We ran DFT (PBEsol) on a tin substitutional on lead (site 2 of 2) in Cd2 Cs3 Pb2 Rb1 (No. 6) (1 in 8) and found that its substitutional energy is -0.20 eV. We ran rev-vdW-DF2 on a sheet of WMo2ReSe8 (Pm) (3 layers) and found that its average DOS within approximately ±0.2 eV of the Fermi level is 0.482 states/eV per atom. When pyrite-type magnesium ditelluride(110) surface (5.0 Å film) is calculated with PET-OMat-S (machine-learned potential), the specific surface energy is 0.32 J/m2. We ran DFT (PBEsol) on a (110) film of ScPtAgZn (about 9 Å thick, with Au for the outermost Ag) (remark: doubtful) and found that its average DOS within approximately ±0.2 eV of the Fermi level is 0.480 states/eV per atom. We ran HSE06 hybrid DFT on Te substituting for I (3-fold site) in Cs2Li3I5 (C2/m) (10% Te) and found that its a is 16.81 Å, its b-axis lattice constant is 4.894 Å, its lattice constant c is 10.77 Å, its avg. dopant–NN distance (3 neighbors) is 2.873 Å and its volume change per atom is 1.849 %. When HfZrBi (Pnma) is calculated with HSE06 hybrid DFT, the average DOS within approximately ±0.4 eV of the Fermi level is 0.556 states/eV per atom. When a cobalt substitutional on germanium in stannite-type Cu2ZnGeTe4 (1 in 4) is calculated with r2SCAN meta-GGA (remark: doubtful: the moment doesn't fit the electron count, so bands are partly filled on this k-mesh), the calculated E_LUMO − E_HOMO is 0.000 eV. We ran r2SCAN meta-GGA on a neutral N-on-S antisite in Li9NS3 (Pm-3m) (52-atom cell) and found that its total magnetic moment per cell is 1 μB and its largest single-site spin moment (m_max) is 0.696 μB. When a neutral Y interstitial in Y4FeGa12 (Im-3m) (34-atom cell) is calculated with r2SCAN meta-GGA (remark: doubtful), the total magnetic moment per cell is 3.28 μB. When a lead substitutional on indium in Au5 In1 Sb2 (No. 11) (1 in 4) is calculated with r2SCAN meta-GGA, the average DOS within approximately ±0.4 eV of the Fermi level is 0.345 states/eV per atom. We ran vdW-DF3-opt1 on Ba3 Sr4(101) surface (No. 139) (14.2 Å film) and found that its average DOS within approximately ±0.2 eV of the Fermi level is 1.523 states/eV per atom. We ran HSE06 hybrid DFT on Cd3 Hg1 S3 Se1(010) surface (No. 8) (6.3 Å film) and found that its calculated energy gap is 2.59 eV. When Pb5 S4 Se2 Sn1(10-10) surface (No. 164) (3.6 Å film) is calculated with HSE06 hybrid DFT, the calculated Eg^dir is 1.436 eV. We ran DFT (PBEsol) on Al2 Pt5 Y1(100) surface (No. 139) (6.1 Å film) and found that its calculated energy gap is 0.00 eV. When Ni substituting for Rh (site 2 of 2) in NbRh (Pmma) (1 in 12) is calculated with HSE06 hybrid DFT (remark: doubtful: it includes the strain energy of another functional's geometry), the substitutional energy is 0.96 eV. When a (010) surface slab of Rh5 V1 (about 11 Å thick, with Ir for the outermost Rh) is calculated with DFT (PBEsol), the average DOS within approximately ±0.2 eV of the Fermi level is 0.989 states/eV per atom. We ran SevenNet-0 (machine-learned potential) on Bi1 Ge2 Hf1 O8 (No. 119) (remark: without LO-TO splitting) and found that its highest Γ-point phonon frequency is 781 1/cm. We ran SCAN+rVV10 on Ag1 Au1 Hf1 Zr1(110) surface (No. 99) (7.3 Å film) and found that its average DOS within approximately ±0.2 eV of the Fermi level is 0.774 states/eV per atom. We ran HSE06 hybrid DFT on a neutral silicon vacancy in Cu2 Hg1 Se2 Si1 Te2 (No. 42) (32-atom cell, from the pure elements) (remark: doubtful: it includes the strain energy of another functional's geometry) and found that its formation enthalpy is 3.32 eV. We ran r2SCAN meta-GGA on Ge1 O8 Si1 Sn2 (No. 119) and found that its V/N is 11.0 A^3/atom. When gamma′-gallium monoselenide (No. 166) is calculated with SCAN+rVV10, the V/N is 24.8 A^3/atom. In experiments on GaSe (P63/mmc), the volume is 24.24 Å³/atom (diffraction). When Co1 Fe1 (No. 187) is calculated with MEAM (force field), the V/N is 11.4 A^3/atom. Experiment gives Co1 Fe1 (Pm-3m) a volume of 11.66 Å³/atom (diffraction). When Ag2 Al2 La1 (No. 129) is calculated with GAM, the average DOS within approximately ±0.2 eV of the Fermi level is 0.732 states/eV per atom. When B2 Fe1 Mn1(010) surface (No. 38) (8.7 Å film) is calculated with PET-OMat-S (machine-learned potential), the specific surface energy is 3.15 J/m2. We ran DFT (PBEsol) on Co1 W1 (No. 166) and found that its V/N is 13.1 A^3/atom. When Br2 Cl4 Cs2 Ru1 (No. 139) is calculated with AM05, the net magnetization is 0.22 Bohr magnetons per atom. We ran HSEsol on Br1 F1 Sn1 (No. 11) and found that its calculated energy gap is 3.24 eV. We ran DFT (PBEsol) on Cd1 Na2 S4 Sn1(100) surface (No. 82) (12.9 Å film) and found that its calculated Eg^dir is 1.897 eV. When a neutral iodine vacancy in Cl1 I2 Ti1 (No. 63) (32-atom cell, from the pure elements) is calculated with MACE-MPA-0+D3(BJ) (machine-learned potential), the formation enthalpy is 2.38 eV. We ran DFT (PBEsol) on a gadolinium substitutional on yttrium in fergusonite yttrium orthoniobate (No. 15) (1 in 4) and found that its substitutional energy is 0.24 eV. When HfTa4C2N2 (C2/m) is calculated with PET-OMAD-S (machine-learned potential), the modulus of rigidity (Hill average) is 134.2 GPa, the aggregate Young's modulus Y (VRH) is 341.9 GPa, the largest normal-mode wavenumber at the simulation cell's Brillouin-zone center is 687.9 1/cm, the E_mix (ref. HfTa4N4 and HfTa4C4, both I4/m) is 11.07 meV atom⁻¹, the νH is 0.274 and the isotropic aggregate VP is 5.388 km/s. When In4Ga2B2As7N (Cm) (middle pair) is calculated with r2SCAN meta-GGA (remark: doubtful: the reference from which the result counts may be unsound), the E_int of the pair (< 0 for attraction) is -1.407 eV.